Computed values

According to HSE06 hybrid DFT, CsEu(SO4)2 (P-3) has a calculated smallest direct band-gap energy E_g,dir of 3.01 eV.
At the HSE06 hybrid DFT level, Ca2HfRuO6 (P21/c) shows a calculated smallest direct band-gap energy E_g,dir of 1.88 eV.
At the HSE06 hybrid DFT level, C12H17N3O2 (P-1) shows a calculated smallest direct band-gap energy E_g,dir of 3.68 eV and a calculated electronic band gap E_g with SOC included of 3.68 eV.
At the HSE06 hybrid DFT level, Zn(HSeO3)2·4H2O (C2/c) shows a calculated smallest direct band-gap energy E_g,dir of 6.47 eV and a calculated electronic band gap E_g with SOC included of 6.41 eV.
At the HSE06 hybrid DFT level, Ag2Mn2GeS6 (C2/m) shows a calculated smallest direct band-gap energy E_g,dir of 1.00 eV.
At the HSE06 hybrid DFT level, strontium diazide (Fddd) shows a calculated smallest direct band-gap energy E_g,dir of 5.00 eV and a calculated electronic band gap E_g with SOC included of 4.96 eV.
According to HSE06 hybrid DFT, Fr3BrF2 (Immm) has a calculated smallest direct band-gap energy E_g,dir of 5.17 eV, a calculated electronic band gap E_g with SOC included of 4.95 eV and a calculated smallest direct gap including spin–orbit coupling (SOC) of 4.96 eV.
According to HSE06 hybrid DFT, NaCuS2 (sodium copper sulfide) (Pnnm) has a calculated smallest direct band-gap energy E_g,dir of 1.90 eV and a calculated electronic band gap E_g with SOC included of 1.39 eV.
At the HSE06 hybrid DFT level, sodium tetrathiovanadate (P-42_1c) shows a calculated smallest direct band-gap energy E_g,dir of 2.54 eV and a calculated electronic band gap E_g with SOC included of 2.46 eV. When it is measured, the optical gap is 2.1 eV (roughly, at an unstated temperature, by diffuse reflectance, on a powder).
At the HSE06 hybrid DFT level, Li2AgSb (lithium silver antimonide) (F-43m) shows a calculated smallest direct band-gap energy E_g,dir of 0.84 eV, a calculated electronic band gap E_g with SOC included of 0.65 eV and a calculated smallest direct gap including spin–orbit coupling (SOC) of 0.65 eV.
According to r2SCAN+rVV10, C8H24Br2N4 (P2_1/c) has a calculated smallest direct band-gap energy E_g,dir of 5.25 eV.
At the HSE06 hybrid DFT level, CaVMoO6 (calcium vanadium molybdenum oxide) (Cc) shows a calculated smallest direct band-gap energy E_g,dir of 2.69 eV.
At the HSE06 hybrid DFT level, Cs3Rb3CaCl8 (cesium rubidium calcium chloride) (R-3m) shows a calculated smallest direct band-gap energy E_g,dir of 6.21 eV and a calculated electronic band gap E_g with SOC included of 6.19 eV.
At the HSE06 hybrid DFT level, RhP3O9 (Cc) shows a calculated smallest direct band-gap energy E_g,dir of 4.13 eV and a calculated electronic band gap E_g with SOC included of 4.10 eV.
At the r2SCAN meta-GGA level, Li2HoSbS4 (P2/m) (remark: 4f levels left out) shows a calculated smallest direct band-gap energy E_g,dir of 2.10 eV, a calculated electronic band gap E_g with SOC included of 1.68 eV and a calculated smallest direct gap including spin–orbit coupling (SOC) of 2.05 eV.
At the HSE06 hybrid DFT level, C8H14O10 (P2_1/c) shows a calculated smallest direct band-gap energy E_g,dir of 6.71 eV and a calculated electronic band gap E_g with SOC included of 6.68 eV.